DFT results

LDA gives the (11-20) surface of CuPt-type InGaAs₂ (film thickness 6.3 Å) a theoretical energy gap of 0.25 eV. Measurements on Ga0.5In0.5As (alloy, F-43m) find a band gap of 0.72 eV (polycrystal, 300 K, direct, n = 5e16 to 2.5e18 cm-3, photoconductivity).
rev-vdW-DF2 gives a 2D sheet of 2H-WTe₂ (number of layers: 1) a theoretical energy gap of 1.12 eV. Experiment gives WTe2 (1T', 6-layer polytype) a band gap of 0.06 eV (quantum spin Hall monolayer on bilayer graphene/6H-SiC, scanning tunneling spectroscopy).
PBEsol predicts that SrIn₂Ag in P4/mmm has an atomic volume of 24.6 Å³/atom.
PET-OMat-S (machine-learned potential) predicts that the (110) surface of rock-salt InP in Fm-3m (7.7 Å film) has a surface energy γ of 0.51 J/m2. Experiment gives InP (F-43m) a surface energy of 0.86 J/m² (single crystal, (110) face, indentation bend fracture).
r2SCAN+D3(BJ) predicts that Al2InGa3N6 in C2/m has an E_f of -0.54 eV/atom.
vdW-DF-cx gives L12 Pt₃Fe (remark: not the ground state) an electronic density of states near the Fermi level (within about 0.2 eV) of 1.112 states/eV per atom, an average Fermi velocity of 2.993 10⁵ m/s, a spin polarisation near the Fermi level of -40.49 % and a max. atomic spin moment m_s of 3.138 μ_B. In the lab, it shows an ordered moment of 3.3 μB (for Fe, neutron diffraction).
PBEsol gives Te at the As position (site 6 of 6) in In₃Ga₂AlAs₆ in P3m1 (sublattice concentration 1/18) (remark: doubtful) an energy of substitution of 0.57 eV.
LDA predicts that Cd₄S₂TeSe in Pm has a Voigt–Reuss–Hill shear modulus of 17.01 GPa, a VRH Young's modulus of 46.37 GPa, a maximum zone-centre vibrational frequency of the computational cell of 281.9 1/cm, a Hill-averaged Poisson ratio of 0.363, a polycrystalline P-wave velocity of 3.797 km s⁻¹ and a polycrystalline transverse sound velocity of 1.759 km s⁻¹.
r²SCAN gives ZrTiGe2Si2 in C2 an electronic density of states near the Fermi level (within about 0.2 eV) of 0.320 states/eV per atom.
PBEsol predicts that the (11-20) surface of Ti₂VCN₂ in P3m1 (film thickness 5.9 Å) has an electronic density of states near the Fermi level (within about 0.2 eV) of 0.547 states/eV per atom.
r²SCAN predicts that Ge₃Si₃N₈ in Pm has a theoretical energy gap of 3.85 eV.
r2SCAN0 gives ZrGeSi₄N₈ in Pm a theoretical energy gap of 5.00 eV.
PBE gives a neutral O vacancy (site 8 of 8) in Ba₄FeNiO₈ in Pc (28-atom simulation cell) an average displacement of first-nearest-neighbor atoms away from the defect site of 0.210 Å and a greatest distance moved by any host atom of 0.673 Å.
PBEsol gives Ti₃HfCN₃ in R3m (biaxially strained by +4.5% in the (0001) plane) a unit-cell parameter a of 3.188 Å and a unit cell dimension c of 28.92 Å.
PBE predicts that the (11-20) surface of GaAl₄As₅ in R3m (film thickness 8.1 Å) has a VBM depth below vacuum of 5.28 eV.
LDA gives a thin film exposing the (001) face of TiO₂ (~9 Å thick, outermost O replaced by Se) a magnetic moment of 0.07 μ_B/atom.
RPBE gives the (010) surface of YIn₂GaN₄ in Cm (film thickness 8.9 Å) an EA of 3.51 eV.
HSE06 gives the (110) surface of InTe in C2/m (film thickness 16.6 Å) a theoretical energy gap of 0.54 eV. Experiment gives bulk InTe (tetragonal TlSe-type, I4/mcm) a band gap of 0.4 eV (77 K, scanning tunnelling spectroscopy).
vdW-DF-cx gives Ba2PtAuAs2 in P-6m2 (remark: doubtful) an electronic density of states near the Fermi level (within about 0.2 eV) of 0.348 states/eV per atom.
PBEsol predicts that neutral antisite C on the Si sublattice in 2H-SiC in P6₃mc (36-atom simulation cell) has an average displacement of first-nearest-neighbor atoms away from the defect site of -0.217 Å and a greatest distance moved by any host atom of 0.219 Å.
PBEsol gives CsK2GaCl6 in Fm-3m an atomic volume of 33.1 Å³/atom.
PBEsol gives KAlF₄ in P4/mbm a unit-cell parameter a of 5.059 Å, a unit cell dimension c of 6.193 Å, a crystallographic density D_x of 2.976 g/cm^3, a mean nearest-neighbour (NN) spacing of 1.979 Å and a K–neighbour distance averaged over the 8 closest atoms of 2.849 Å. Measurements on KAlF4 (P4/mbm) find a = 5.043, c = 6.157 Å (diffraction).
PBEsol predicts that F at the O position (4-fold site) in InCu₇O₄ in C2/m (sublattice concentration 1/12) has a theoretical maximum gap around the Fermi energy of 0.304 eV and a theoretical gap between the highest occupied and lowest unoccupied levels of 0.000 eV.
PBEsol predicts that the (11-20) surface of CdPbSeTe in P3m1 (film thickness 11.6 Å) has a VBM depth below vacuum of 4.84 eV.
HSEsol predicts that the (11-20) surface of SnSi₅ in P3m1 (hydrogen-terminated film, 7.9 Å thick) has a theoretical energy gap of 1.74 eV.
PBEsol predicts that rock-salt ZrN in Fm-3m has an atomic volume of 11.8 Å³/atom. In the lab, it shows a volume of 11.99 Å³/atom (diffraction).
PBEsol predicts that the (110) surface of Co₂FeAl in P4/mmm (film thickness 4.0 Å) (remark: doubtful: it includes the strain energy of another functional's geometry) has a surface energy γ of 2.68 J/m2.
rev-vdW-DF2 gives a 2D sheet of Ta₂PdSe₆ in C2/m (number of layers: 1) an electronic density of states near the Fermi level (within about 0.2 eV) of 0.148 states/eV per atom.
r2SCAN+D3(BJ) gives the (100) surface of Cd₂ZnS₃ in I-4m2 (film thickness 8.1 Å) (remark: doubtful: it includes the strain energy of another functional's geometry) a surface energy γ of 0.58 J/m2.
optB88-vdW gives BaSO₃ in Pnma (remark: doubtful: it includes the strain energy of another functional's geometry) an E_f of -2.43 eV/atom. Measurements on BaSO3 (P21/m) find a formation enthalpy of -282.6 kcal/mol (298 K).
PBE+D3(BJ) predicts that a 2D sheet of BiSbS₃ in Cm (number of layers: 2) has a theoretical lowest direct bandgap of 0.601 eV.
rigid-ion Morse (force field) predicts that the (001) surface of anatase-type ZrO₂ (film thickness 8.1 Å) has a surface energy γ of 1.69 J/m2. As measured, ZrO2 (monoclinic, P21/c) has a mean surface energy of 2.9 J/m² (surface enthalpy, hydrated surface, averaged over facets, calorimetry on nanoparticles).